{"compound": "Mo6Ge2P", "space_group": "P-62m, hexagonal", "method": "PBEsol+DMFT", "calculated E_gap [eV]": 0.00}
{"compound": "MgZnS2", "space_group": "P3m1, trigonal", "system": "pressure: 4 GPa", "method": "HSE", "calculated E_gap [eV]": 3.79}
{"compound": "HfSe2", "space_group": "R-3m, rhombohedral", "system": "pressure: 4 GPa", "method": "rev-vdW-DF2", "remark": "doubtful: two programs disagree under rev-vdW-DF2", "calculated E_gap [eV]": 0.00, "lab value": "HfSe2 (phase not stated) at ambient pressure: band gap = 1.13 eV (indirect, bulk)"}
{"compound": "Co2Sn3", "space_group": "P-3m1, trigonal", "method": "HISS", "calculated E_gap [eV]": 0.00}
{"compound": "Cs2Ga2As2O", "space_group": "C2/m, monoclinic", "system": "[100]–[010] shear strain: +2.25%", "method": "GGA-PBEsol", "calculated E_gap [eV]": 0.95}
{"compound": "Rb3YCl6", "space_group": "R-3, rhombohedral", "method": "HSE", "calculated E_gap [eV]": 6.45}
{"compound": "chalcopyrite MgSiN2", "space_group": "I-42d, tetragonal", "system": "+3% biaxial (001) strain at constant perpendicular cell length", "method": "DD-RSH-CAM", "calculated E_gap [eV]": 5.63, "lab value": "unstrained MgSiN2 (wurtzite-type superstructure, orthorhombic, Pna21): band gap = 5.6 eV (powder, X-ray absorption and emission spectroscopy)"}
{"compound": "scheelite-type LuVO4", "space_group": "I41/a, tetragonal", "method": "r2SCANh", "calculated E_gap [eV]": 3.99, "lab value": "LuVO4 (I41/amd): band gap = 3.79 eV (normal-incidence reflectance maximum)"}
{"compound": "rock-salt SnTe", "space_group": "Fm-3m", "method": "HSE", "calculated E_gap [eV]": 0.23, "lab value": "band gap = 0.2 eV"}
{"compound": "Ba4O3", "space_group": "P-43m", "method": "WC", "remark": "doubtful: the gap is so narrow that the bands may be crossed or inverted", "calculated E_gap [eV]": 0.10}
{"compound": "Y3InS6", "space_group": "R3, rhombohedral", "method": "GW (G0W0 from HSE06)", "calculated E_gap [eV]": 3.41}
{"compound": "wurtzite BeSe", "system": "[1-100]–[11-20] shear strain: +4.5%", "method": "WC", "calculated E_gap [eV]": 2.85, "lab value": "unstrained BeSe (F-43m): band gap = 4.2 eV"}
{"compound": "rock-salt BaTe", "space_group": "Fm-3m, cubic", "system": "biaxially strained by +1.5% in the (001) plane", "method": "GLLB-SC", "calculated E_gap [eV]": 3.36}
{"compound": "SiSe2", "space_group": "I-42d, tetragonal", "method": "r²SCAN", "calculated E_gap [eV]": 2.86, "lab value": "SiSe2 (phase not stated): band gap = 2.4 eV"}
{"compound": "HgCdSSe", "space_group": "P63mc, hexagonal", "system": "with the lattice vectors of HgZnSSe", "method": "GGA-PBEsol", "calculated E_gap [eV]": 0.00}
{"compound": "Ga2Te5", "space_group": "I4/m, tetragonal", "method": "vdW-DF3-opt1", "calculated E_gap [eV]": 0.95, "lab value": "Ga2Te5 (I4/m): smallest direct gap = 1.36 eV (film, optical absorption corrected for scattering)"}